Crystal, Symmetry, System, Method, Theoretical minimum direct energy gap [eV], experiment
Cs₂Sn₂Cl₅I, #38, -, M06-2X, 4.154, -
K₂MgPbTe₄, #121, -, SCAN, 0.618, -
Cs₂BeO₂, #139, -, HSE06, 4.264, -
LaIBr₂, #36, +2% uniaxial strain along [100], optB88-vdW, 2.499, -
In₄GaAl₃Sb₈, #115, -, M08-HX, 3.156, -
NaRb2TlF6, R-3, -, DD-PBE0, 8.768, -
Mo₃SSe₄Te, #8, -2.4% biaxial strain in the (100) plane, HSE06+D3(BJ), 1.855, -
N, C2/c, -, HISS, 10.88, "N2 (Pa-3): optical gap 8.5 eV (film, 6 K, VUV absorption)"